Computed values

According to DD-r2SCANH with spin-orbit coupling, Ba4Al6O12(O2) [Cmc2_1] has a calculated band gap of 6.49 eV.

According to HSE, Bi3SbSe4S4 [Cm] has a calculated band gap of 1.34 eV.

According to r²SCAN, Be6BN4 (0001) [P3m1] has a surface energy of 1.97 J/m2.

At the r²SCAN level, YRhGeO5 [Pbam] shows a shear modulus of 81 GPa and a Young's modulus of 211 GPa.

According to r²SCAN, strontium metaniobate [Amm2] has a volume of 13.8 Å³/atom. When SrNb2O6 (P21/c) is measured, the volume is 13.18 Å³/atom (diffraction).

According to r²SCAN, copper monotelluride [P-3m1] has a volume of 24.1 Å³/atom. In the lab, CuTe (Pmmn) shows a volume of 21.37 Å³/atom (diffraction).

At the PBE0 level, neodymium tantalate [P2_1/c] shows a density of 8.15 g/cm³.

At the r²SCAN level, TiRu4Ga5 [P-3m1] shows a magnetic moment of 0.00 μB/atom.

According to r²SCAN, KSr5Mn6O18 [P6_3/mcm] has a shear modulus of 78 GPa and a Young's modulus of 196 GPa.

At the r²SCAN level, Ti9C6Sb2 [P-31m] shows a density of 5.32 g/cm³, an energy above competing phases of 42 meV/atom, a cohesive energy of 6.30 eV/atom and a states at Fermi level of 0.42 per eV per atom.

At the r²SCAN level, K2CaHgF6 [R3] shows a shear modulus of 12 GPa and a Young's modulus of 32 GPa.

At the r²SCAN level, Ta4NbWRe4 (1 1 6) [I4/mmm] shows a surface energy of 3.69 J/m2.

According to HSE, Sr8ON4 [F-43m] has a calculated least direct gap of 1.03 eV and a calculated band gap with spin-orbit coupling of 0.85 eV.

According to HSE, BiAlF6 [R-3] has a calculated least direct gap of 7.20 eV.

At the r²SCAN level, LaBiO2Se [P4/mmm] shows a formation energy of -2.19 eV/atom.

According to r2SCAN+rVV10, Ba2Ga6Sn9Sb2 [F-43m] has a shear modulus of 29 GPa and a Young's modulus of 71 GPa.

At the r2SCAN+rVV10 level, NbTe [P-6m2] shows a density of 8.54 g/cm³, a cohesive energy of 4.87 eV/atom and a states at Fermi level of 0.652 per eV per atom.

According to an optimally tuned hybrid (PBE-based), Mg2OSe [Pmmn] has a tuned share of exact exchange at short range of 36.9 % and a spread of the Wannier function that it's tuned on of 2.23 Å².

At the rev-vdW-DF2 level, PtAl2Se4 [P-3m1] shows a density of 5.60 g/cm³, an energy above competing phases of 194 meV/atom and a states at Fermi level of 0.39 per eV per atom.

At the r2SCAN+U level, LiNi12IrO14 [R-3] shows a largest atomic moment of 1.66 μB, a magnetisation of 0.00 T and a lead of parallel spins over the best other order of -85 meV per magnetic atom.

At the r2SCAN+rVV10 level, BeAlGe2AsTe [P3m1] shows a calculated least direct gap of 1.23 eV.

At the the study of doping limits (r2SCAN, against HSE06's band edges) level, HgB4O7 [Pmn21] shows a p-type doping limit above the valence-band top of 1.34 eV and a n-type doping limit below the conduction-band bottom of 0.43 eV.

According to r²SCAN, Ba2CaO2F2 [I4/mmm] has a density of 4.80 g/cm³, an energy above competing phases of 154 meV/atom and a cohesive energy of 5.29 eV/atom.

According to r²SCAN, Ba3Sr6Mg6Cu6As4P8 (1 0 -2) [C2/m] has a surface energy of 0.78 J/m2.